First-principles data

Crystal; Symmetry; Case; Theory; Remark; Volume [Å³/atom]; experiment
lead sulfide; P6_3mc; (0001) biaxial strain, ε = -2%; r2SCAN+rVV10; -; 29; unstrained PbS (Fm-3m): volume 25.86 Å³/atom (120 K, diffraction)
Y3Co7Cu2; R-3m; -; DFT-HSE06; doubtful; 16; -